First-principles data

(0 1 0) ordered HfSi0.5Sn0.5 surface (#11), 5.9-Å-thick slab by PET-MAD-S 1.6 (machine-learned potential) -> specific surface energy 1.52 J/m²
Ba4 Ge3 O12 Si1 (#1) by r2SCAN -> hole conductivity effective mass (directional harmonic mean) 3.901 m₀
Pt-Ni-Al compound PtNi3Al4 (#65) by PBEsol -> V/N 12.4 Å³/atom
(1 1 0) ordered Hf0.5Ti0.5O2 surface (#109), 9.4-Å-thick slab by PBE (remark: doubtful: it includes the strain energy of another functional's geometry) -> specific surface energy 0.83 J/m²
(1 1 0) cadmium telluride surface, 9.1-Å-thick slab by HSE06@PBE -> ionization energy 5.64 eV [experiment: ionisation energy 5.78 eV ((110) face)]
Al4 O10 Si1 Sn1 (#38) by PBEsol -> avg. distance from Sn to its 6 NNs 2.059 Å
Hf-Pd-Bi compound HfPdBi (#107), neutral antisite Bi on the Hf sublattice, 27-atom supercell, referenced to the pure elements by PBE -> E_f 1.06 eV
Cd1 Mn1 S1 Se1 (#160) by PBEsol (remark: not the ground state) -> formation enthalpy -0.38 eV per atom
α-magnesium chloride by PBE+D3 -> computed minimum direct band gap 5.486 eV [experiment: band gap 9.2 eV]
Ga1 In1 S1 Se1 (#160), two-dimensional structure, 1-layer by PBE+D3(BJ) -> average nearest-neighbor distance 2.511 Å, thickness between the outermost atoms 5.052 Å, a 3.794 Å
(11-20) zinc silicon nitride surface (#156), 4.6-Å-thick slab by HSE06@PBE -> ionization energy 6.57 eV
lithium beryllium lead germanide (LiBe2PbGe) (#129) by PBEsol (remark: doubtful: it includes the strain energy of another functional's geometry) -> formation enthalpy 0.19 eV per atom
monoclinic strontium chromate, Y atom occupying a Sr lattice site, substitution level 1/4 by PBE (remark: doubtful: it includes the strain energy of another functional's geometry) -> substitutional energy -0.71 eV
AuCuSn2 (Pnnm), (001) surface, 4.4 Å film by optB88-vdW -> work function 4.53 eV
Si3H, sheet by vdW-DF2 -> computed VBM–CBM gap 1.45 eV
CsCl-type rhodium aluminide by PBEsol -> near-Fermi-level density of states (DOS, window half-width ≈ 0.4 eV) 0.303 states/eV per atom